DFT results

Q: What does PBEsol give for CrVO4-type VInO4?
A: The cell volume per atom is 14 Å3/atom.
Experiment gives it a volume of 13.53 Å³/atom (diffraction).

Task: estimate the PBE+D3 result for MgCd2Te3 (I-4m2).
Answer: cell volume per atom 34 Å3/atom

Task: estimate the PBEsol result for β′-ZnCu.
Answer: cell volume per atom 12 Å3/atom
When it is measured, the volume is 12.77 Å³/atom (diffraction).

Q: What does PBEsol give for Fe2PtNi (Pmmm)?
A: The cell volume per atom is 12 Å3/atom.

Task: estimate the PET-OMat-S (machine-learned potential) result for NiCoGeSi (P21, no. 4).
Answer: cell volume per atom 12 Å3/atom

Q: What does SevenNet-l3i5 (machine-learned potential) give for In3AlN2P2 (R3m, no. 160)?
A: The cell volume per atom is 19 Å3/atom.

Q: What does r2SCAN+D3(BJ)-ATM give for Ta2ScYO8 (P2, no. 3)?
A: The cell volume per atom is 12 Å3/atom.

Task: estimate the WC result for hexagonal diamond Si.
Answer: cell volume per atom 20 Å3/atom
As measured, Si (Fd-3m) has a volume of 20.02 Å³/atom (diffraction).

Q: What does SevenNet-l3i5 (machine-learned potential) give for In4PSb3 (Amm2, no. 38)?
A: The cell volume per atom is 34 Å3/atom.

Task: estimate the MACE-MPA-0+D3(BJ) (machine-learned potential) result for BiSb3Se6 (Cm, no. 8).
Answer: cell volume per atom 27 Å3/atom

Q: What does PBEsol give for CaPbH4 (Pmn21, no. 31)?
A: The cell volume per atom is 12 Å3/atom.

Task: estimate the PET-OMat-S+D3(BJ) (machine-learned potential) result for B3 ZnO.
Answer: cell volume per atom 12 Å3/atom
In experiments on ZnO (P63mc), the volume is 11.80 Å³/atom (diffraction).